1. Mg5Hg3S4Se4 in R3m, +3% biaxial strain in the (0001) plane: rSCAN calculated direct band gap 0.363 eV
2. trigonal AlBNSb in #156: SevenNet-0 (machine-learned potential) bulk modulus K 80 GPa
3. double perovskite Cs$_{2}$NaYCl$_{6}$, lattice fixed to that of Cs$_{2}$NaLaCl$_{6}$: optB88-vdW calculated band gap 5.08 eV
4. tetragonal zinc mercury telluride (ZnHgTe$_{2}$) in #115, (001) biaxial strain, ε = +1.5%: rSCAN calculated direct band gap 0.532 eV
5. orthorhombic Pt$_{2}$GeSi in #31, (010) biaxial strain, ε = +2%: SevenNet-l3i5 (machine-learned potential) E$_{strain}$ 4.638 meV per atom, ⟨σ$_{∥}$⟩ (tension positive) 2.413 GPa
6. GeO2 in C2/c, +1.6% biaxial strain in the (001) plane, other dimensions held: GGA-PBE E$_{strain}$ 1.349 meV per atom, ⟨σ$_{∥}$⟩ (tension positive) 1.156 GPa
7. orthorhombic H$_{2}$SeO$_{4}$ in #19, uniaxial strain ∥ [010]: +1%: r2SCAN+rVV10 calculated band gap 4.19 eV
8. hexagonal tungsten molybdenum sulfide (WMoS$_{4}$) in #187, pressurized to 1 GPa: HSE06 hybrid DFT calculated direct band gap 2.045 eV; vs lab value: WMoS4 (alloy, P63/mmc) at ambient pressure: smallest direct gap = 1.85 eV (photoluminescence)
9. C, sheet: HSE06 hybrid DFT (remark: doubtful) vacuum work function 4.30 eV
10. rhombohedral CdSnO$_{3}$, (11-20) biaxial strain, ε = +4.5%: GGA-PBEsol m$_{e}$* 0.15 m_0
11. cubic cesium bismuth oxide (CsBiO$_{3}$) in #221, uniaxial strain ∥ [001]: -2.4%, transverse dimensions constant: GGA-PBEsol (remark: doubtful) near-Fermi-level density of states (DOS, window half-width ≈ 0.2 eV) 0.580 states/eV per atom
12. monoclinic Cd$_{5}$Hg$_{5}$S$_{2}$Se$_{8}$ in #8: PET-MAD-S 1.6 (machine-learned potential) bulk modulus K 49 GPa
13. MgCu2Zn2O5 in R3m: MACE-MPA-0 (machine-learned potential) (remark: without LO-TO splitting) highest Γ-point phonon frequency 530 cm^-1
14. hexagonal Ba$_{2}$H$_{3}$NO$_{6}$ in #189, uniaxial strain ∥ [0001]: +2%, transverse dimensions constant: GGA-PBEsol m$_{e}$* 3.44 m_0
15. cubic Nb in #229: GGA-PBE near-Fermi-level density of states (DOS, window half-width ≈ 0.2 eV) 1.573 states/eV per atom, mean magnitude of the group velocity on the Fermi surface 5.429 10⁵ m/s
16. tetragonal magnesium cadmium iron oxide (Mg$_{6}$CdFeO$_{8}$) in #123, (001) biaxial strain, ε = -0.5%: PET-OMat-S (machine-learned potential) V/N 10.4 Å³/atom
17. tetragonal ruthenium vanadium silicide (RuVSi$_{4}$) in #123: SevenNet-0 (machine-learned potential) (remark: without LO-TO splitting) highest Γ-point phonon frequency 370 cm^-1
18. tetragonal sodium zinc oxide (Na$_{2}$Zn$_{2}$O$_{3}$) in #96, (100) biaxial strain, ε = +1%: GGA-PBEsol V/N 12.9 Å³/atom; vs lab value: unstrained Na2Zn2O3 (P21/c): volume = 12.91 Å³/atom (diffraction)
19. ZnSn3 in P63/mmc: MS2 V/N 23.4 Å³/atom
20. hexagonal indium sulfide (InS) in #187, (0001) biaxial strain, ε = -1.5%: PET-MAD-S 1.6+D3(BJ) (machine-learned potential) V/N 25.7 Å³/atom; vs lab value: unstrained InS (Pnnm): volume = 23.29 Å³/atom (diffraction)
21. tetragonal WO$_{3}$ in #130: RPBE (remark: doubtful: it includes the strain energy of another functional's geometry) formation enthalpy -2.01 eV per atom; vs lab value: WO3 (yellow, P21/c): formation enthalpy = -200.8 kcal/mol (298 K)
22. orthorhombic HfSi$_{2}$O$_{6}$ in #21: r2SCAN meta-GGA V/N 16.8 Å³/atom
23. trigonal titanium tungsten molybdenum sulfide (TiW$_{2}$MoS$_{8}$) in #156, uniaxial strain ∥ [11-20]: +3%: optB88-vdW calculated band gap 0.00 eV
24. tetragonal Nb-Ni-Co compound NbNiCo$_{2}$ in #123: GGA-PBEsol formation enthalpy -0.25 eV per atom